C9H6N2O2S (P-1): calculated and measured properties

### Volume
| source | value | notes |
|---|---|---|
| expt. | 11.22 Å³/atom | 293 K, diffraction |
| r²SCAN+rVV10 | 10.47 Å³/atom | calculated |